beta-silicon nitride, P63/m before relaxation by r²SCAN → average high-frequency dielectric constant 4.038 [measured: electronic permittivity = 4]
trigonal Al2 B1 Ga1 N4 (P3m1, #156) by GGA-PBE → directionally averaged hole effective mass (harmonic mean) 0.662 mₑ
CdZn3S3Se (R3m), -1% uniaxial strain along [0001] by Stillinger-Weber (force field) → V/N 21.8 Å^3/atom
tetragonal La1 Mn1 O1 P1 (P4/nmm, #129), external pressure of 4 GPa by r²SCAN → cell parameter a 4.005 Å, lattice constant c 8.667 Å, mass per unit volume 5.753 g cm⁻³, mean nearest-neighbour distance 2.383 Å [measured: La1 Mn1 O1 P1 (P4/nmm) at ambient pressure: a = 4.058, c = 8.843 Å (experimental structure quoted from Simonson et al. 2012)]
tetragonal Ca1 Cd1 Sn2 (P4/mmm, #123), ε_biax = +1.2% in the (001) plane by GGA-PBE → V/N 26.6 Å^3/atom
orthorhombic Al4 Co1 Cu1 Ni2 (Pmmm, #47) by LDA (remark: doubtful: it includes the strain energy of another functional's geometry) → formation energy from the elements -0.56 eV atom⁻¹
monoclinic N3 Nb5 V1 (Cm, #8), ε_biax = +0.75% in the (001) plane by PET-MAD-S 1.6 (machine-learned potential) → V/N 13.1 Å^3/atom
tetragonal Br2 Cl1 Cs1 Sc1 (P4/mmm, #123), ε_biax = +2.25% in the (110) plane by r²SCAN → DOS near EF (about ±0.2 eV) 0.558 states/eV per atom
orthorhombic tantalum pentoxide (Pmmn, #59), -1.5% (001) biaxial strain, out-of-plane dimension fixed by CHGNet 0.3.0 (machine-learned potential) → strain energy 9.996 meV/atom, avg. in-plane stress (+ = tension) -7.423 GPa
tetragonal Co1 O6 Sr2 Te1 (I4/m, #87) by PET-OMat-S (machine-learned potential) → lowest zone-center optical phonon frequency (negative if imaginary) -43.89 cm-1
trigonal Mo1 S2 Se2 Ti1 (P3m1, #156), under uniaxial strain of -1.5% in the [11̄00] direction by GFN1-xTB (tight binding) (remark: doubtful: it relaxed to a cell whose proportions differ from the given one's by over 8%) → computed electronic band gap 0.08 eV
CoPdNi2 (C2/m), +2% uniaxial strain along [100], other dimensions held by GGA-PBEsol → net magnetic moment μ 0.86 Bohr magnetons per atom
tetragonal aluminum tantalate (I4₁md, #109) by GGA-PBEsol → formation energy from the elements -2.97 eV atom⁻¹
monoclinic In1 N4 Sc1 Y2 (P2/m, #10), ε_biax = -0.8% in the (001) plane by LDA → computed min. direct gap 0.608 eV
rhombohedral Al1 N3 Y2 (R3, #146) by GGA-PBEsol → effective mass of electrons 0.31 mₑ
rhombohedral C7 Ta5 W2 (R3̄m, #166), external pressure of 2.5 GPa by GGA-PBE → DOS near EF (about ±0.4 eV) 0.364 states/eV per atom
orthorhombic Ge2 Ni1 Pt2 (Amm2, #38), external pressure of 2.5 GPa by GGA-PBEsol → computed electronic band gap 0.00 eV
trigonal C1 Ti1 W1 (P3m1, #156), external pressure of 5 GPa by GGA-PBEsol (remark: without LO-TO splitting) → highest-frequency Γ mode without LO–TO splitting 704 cm-1
rock-salt calcium oxide by PET-MAD-S 1.6 (machine-learned potential) → V/N 13.8 Å^3/atom [measured: volume = 13.92 Å³/atom (300 K, diffraction)]
Ni3Cu3Sn2 (Pm), -2% uniaxial strain along [100] by rev-vdW-DF2 → DOS near EF (about ±0.2 eV) 0.485 states/eV per atom
perovskite magnesium metagermanate, under uniaxial strain of -1.5% in the [001] direction by GGA-PBEsol → computed electronic band gap 3.20 eV [measured: unstrained MgGeO3 (Pbca): optical gap = 5.68 eV (polycrystal, 295 K, diffuse reflectance)]
tetragonal Mg2 N4 Si1 Sn1 (I4̄, #82) by PET-OMAD-S+D3(BJ) (machine-learned potential) → polycrystalline shear modulus in the Voigt-Reuss-Hill approximation 64.89 GPa, modulus of elasticity (Hill average) 170.7 GPa, second-order elastic constant C11 224.6 GPa, second-order elastic constant C12 104.7 GPa, second-order elastic constant C13 139.1 GPa, second-order elastic constant C33 174.8 GPa
HfZr3WC5 (R3m), -3% uniaxial strain along [11-20] by GGA-PBEsol → ⟨ε⊥⟩ 0.679 %
orthorhombic Al2 Ga1 Pt1 Ru2 (Cmmm, #65), external pressure of 10 GPa by PBE+SOC → DOS at EF 0.209 states/eV per atom
rhombohedral Ge1 P2 Pb1 (R3m, #160) by PBE+D3(BJ) (remark: doubtful: the gap is so narrow that the bands may be crossed or inverted) → computed min. direct gap 0.337 eV
24R-silicon carbide, ε_biax = +1.5% in the (0001) plane by optB88-vdW → effective mass of electrons 0.44 mₑ [measured: unstrained SiC (phase not stated): electron mass = 0.6 m_e (mean value)]
trigonal lanthanum yttrium sulfide (P3m1, #156), under uniaxial strain of +1.2% in the [0001] direction by LDA → computed min. direct gap 2.140 eV [measured: unstrained LaYS3 (P21/m): band gap = 2.0 eV (at an unstated temperature)]
orthorhombic Al2 B1 Ga1 P4 (Pmm2, #25) by GGA-PBEsol → V/N 17.9 Å^3/atom
orthorhombic Mo1 O1 S3 W1 (Imma, #74) by r²SCAN → V/N 16.5 Å^3/atom
europium-intercalated graphite (EuC₆) by MACE-MPA-0 (machine-learned potential) → formation energy from the elements -0.19 eV atom⁻¹
orthorhombic Hf1 O4 Sn1 (Cmmm, #65) by LDA (remark: without LO-TO splitting) → highest-frequency Γ mode without LO–TO splitting 781 cm-1
orthorhombic Hg4 S1 Se1 Te2 (Aem2, #39) by PBE+D3 → V/N 31.5 Å^3/atom